Simulation summary

At the GFN1-xTB (tight binding) level, a two-dimensional crystal of titanium(IV) sulfide shows a theoretical smallest direct gap of 0.498 eV.

At the PET-OMat-S (machine-learned potential) level, Sc3AlN (space group Pm-3m) shows a shear modulus (Hill average) of 87.19 GPa, a Young's modulus (Hill average) of 205.9 GPa, an elastic constant C11 of 221.9 GPa, an elastic constant C12 of 50.13 GPa and an elastic constant C44 of 88.06 GPa. In the lab, it shows a Young's modulus of 249 GPa (cubic).

At the SevenNet-l3i5 (machine-learned potential) level, ordered Mg$_{0.2}$Zn$_{0.8}$Se$_{0.6}$Te$_{0.4}$ (space group R3m) shows a lowest optical phonon at the zone centre (negative if imaginary) of 28.93 cm⁻¹.

At the optB88-vdW level, ZnGeN2 (space group R-3m) shows a lowest optical phonon at the zone centre (negative if imaginary) of 125.8 cm⁻¹.

According to r²SCAN, ordered ZnSe$_{0.8}$Te$_{0.2}$ (space group I$\bar{4}$m2) has a theoretical smallest direct gap of 1.577 eV.

According to PBEsol, Mg4CdZnAs4 (space group Pm) has a theoretical band gap of 0.48 eV.

According to MS2, the Pt-Re-Ga compound Pt$_{2}$ReGa (space group Fm$\bar{3}$m) (using the Pt$_{2}$MnGa cell parameters) has a net magnetic moment of 0.01 μB per atom.

According to r²SCAN, Ag2Hg (space group P-6m2) (remark: doubtful: it includes the strain energy of another functional's geometry) has a formation energy of 0.07 eV per atom.

At the LDA level, InGaS2 (space group P-6m2) shows a bulk modulus of 37 GPa.

At the r2SCAN+rVV10 level, GaBAsSb (space group R3m) shows a density of 5.852 g/cm³, a mean distance to the nearest neighbour of 2.251 Å, a lattice constant a of 3.298 Å, a lattice constant c of 25.05 Å and a mean distance from the Ga site to its first shell of neighbours of 2.626 Å.

At the rev-vdW-DF2 level, AlB$_{7}$P$_{8}$ (space group Pmm2) shows a formation energy of 0.14 eV per atom.

According to PBEsol, Zr4Al2CO (space group P-3m1) has a density of states at the Fermi level of 0.437 states/eV per atom.

At the PBE level, 2H-copper scandium oxide (space group P6$_{3}$/mmc) (biaxially strained by -3% in the (0001) plane) shows a volume of 12.5 Å³ per atom. As measured, unstrained CuScO2 (P63/mmc) has a volume of 12.74 Å³/atom (290 K, diffraction).

At the GFN1-xTB (tight binding) level, alpha-elemental tin shows a volume of 34.4 Å³ per atom. In the lab, Sn (Fd-3m) shows a volume of 34.19 Å³/atom (diffraction).

According to CHGNet 0.3.0 (machine-learned potential), rutile hafnium dioxide has a volume of 12.7 Å³ per atom. Experimentally, HfO2 (P21/c) has a volume of 11.53 Å³/atom (diffraction).

At the PBE+D3(BJ) level, SbNbN$_{2}$Cl$_{2}$ (space group R3m) ([1$\bar{1}$00]–[0001] shear strain: +4.5%) shows a mean distance to the nearest neighbour of 2.303 Å, a shortest distance from Nb to its first shell of neighbours of 2.016 Å and a longest distance from Nb to its first shell of neighbours of 2.084 Å.